CuAlMo2O8 (P2) by PBE (remark: doubtful) => electron band mass 2.29 mₑ
Mn5Se8 (#12) by PBEsol => near-Fermi-level density of states (DOS, window half-width ≈ 0.4 eV) 0.694 states/eV per atom, near-EF spin polarization 2.43 %
Zr3HfO8 (#115), shear strain of +3.6% between the [110] and [001] directions by PBEsol => theoretical band gap 4.1 eV
GaZn2Mn3 (#123) by PBE => volume per atom 13 Å3/atom
ScInN2 (R-3m), +2.4% biaxial strain in the (0001) plane, other dimensions held by PET-OMAD-S (machine-learned potential) => E_strained − E_unstrained 18.59 meV/atom, average of the two in-plane principal stresses (tension taken as positive) 10.17 GPa
NbTaP2 (#156) by PBE => density ρ 7.128 g cm⁻³, mean distance to the closest neighbouring atom 2.418 Å, lattice parameter a 3.425 Å, length of lattice vector c 7.701 Å, average distance from the P site to its 4 nearest neighbors 2.436 Å
AgAu (#221) by EAM (force field) => relative energy E_rel (reference: R-3m structure) 74.27 meV/atom
La4S5O (#8) by PBE => volume per atom 26 Å3/atom
GaCr3 (#223) by PBEsol => ΔHf -0.1 eV atom⁻¹ [experimental value: formation enthalpy = -47.2 kJ/mol, or -0.1223 eV/atom (powder, 298 K, direct synthesis calorimetry)]
osmium sesquisilicide (#60) by PBE0@PBE => theoretical minimum direct band gap 2.164 eV [experimental value: band gap = 2.3 eV (orthorhombic)]
NbHfCN (#160), -1.5% strain along the [0001] axis, no transverse cell relaxation by WC => near-Fermi-level density of states (DOS, window half-width ≈ 0.2 eV) 0.333 states/eV per atom, average vF 6.691 10⁵ m/s
orthorhombic sodium fluoborate, ε_biax = +2% in the (001) plane by PBE => lattice parameter a 7.073 Å, length of lattice vector c 6.880 Å, density ρ 2.327 g cm⁻³, mean distance to the closest neighbouring atom 1.569 Å, minimum first-shell coordination distance d_min of B 1.415 Å, longest B bond length in the first coordination shell 1.423 Å [experimental value: NaBF4 (Cmcm): a = 6.842, b = 6.272, c = 6.795 Å (293 K, synchrotron powder XRD, on the paper's own axes); unstrained NaBF4 (orthorhombic, Cmcm): density = 2.47 g/cm³ (293 K)]